{"compound": "monoclinic Ba2CN2I2", "space_group": "C2/m, no. 12", "method": "HSE06", "computed E_g (direct) [eV]": 4.909}
{"compound": "K3VO4", "space_group": "I-42m", "system": "+2% biaxial strain in the (001) plane, other dimensions held", "method": "LC-ωPBE", "computed E_g (direct) [eV]": 10.52}
{"compound": "Zn2Sb2O7", "space_group": "C2/c", "method": "HSE06", "computed E_g (direct) [eV]": 3.644}
{"compound": "trigonal SrBeSbH", "space_group": "P3m1, no. 156", "system": "under uniaxial strain of +3% in the [0001] direction", "method": "DD-PBE0", "computed E_g (direct) [eV]": 2.743}
{"compound": "TlNbOBr4", "space_group": "C2", "system": "at 3 GPa", "method": "r2SCAN", "computed E_g (direct) [eV]": 1.374}
{"compound": "rhombohedral PbLa2TiO6", "space_group": "R-3, no. 148", "method": "r²SCANh", "computed E_g (direct) [eV]": 3.134}
{"compound": "tetragonal ordered Mg0.75Zn0.25O", "space_group": "P4/nmm, no. 129", "method": "MVS", "computed E_g (direct) [eV]": 4.668}
{"compound": "trigonal CdZn5Te6", "space_group": "P3m1, no. 156", "method": "HSE06", "computed E_g (direct) [eV]": 1.906}
{"compound": "monoclinic Cu2InScO4", "space_group": "C2/m, no. 12", "system": "fixed Cu2InAlO4 cell", "method": "HSE06", "computed E_g (direct) [eV]": 3.138}
{"compound": "triclinic Rb2In2SiGe3O12", "space_group": "P1, no. 1", "system": "fixed K2In2SiGe3O12 cell", "method": "HISS+SOC", "computed E_g (direct) [eV]": 5.833}
{"compound": "rhombohedral In7PAs6", "space_group": "R3m, no. 160", "system": "under uniaxial strain of -1% in the [11-20] direction", "method": "HISS", "computed E_g (direct) [eV]": 0.896, "E(ε) − E(0) [meV/atom]": 0.798, "stress along the uniaxial loading direction (positive for tension) [GPa]": -0.939}
{"compound": "3R-gallium monoselenide", "system": "under uniaxial strain of +1% in the [1-100] direction", "method": "HSE06+D3", "computed E_g (direct) [eV]": 1.814, "E(ε) − E(0) [meV/atom]": 0.135, "stress along the uniaxial loading direction (positive for tension) [GPa]": 0.930, "experiment": "unstrained GaSe (R3m): band gap 2.0 eV"}
{"compound": "monoclinic Pb3CdSe4", "space_group": "C2/m, no. 12", "method": "TASK", "computed E_g (direct) [eV]": 1.866}
{"compound": "monoclinic ordered Sc0.8Ga0.2N", "space_group": "C2/m, no. 12", "method": "LDA", "computed E_g (direct) [eV]": 1.179}
{"compound": "Y2SH4", "space_group": "R-3m", "method": "vdW-DF-cx", "computed E_g (direct) [eV]": 1.230}
{"compound": "trigonal Ga3Al3P2As4", "space_group": "P3m1, no. 156", "method": "HSE06", "computed E_g (direct) [eV]": 1.801, "orientationally averaged effective hole mass (harmonic average) [m_0]": 0.249}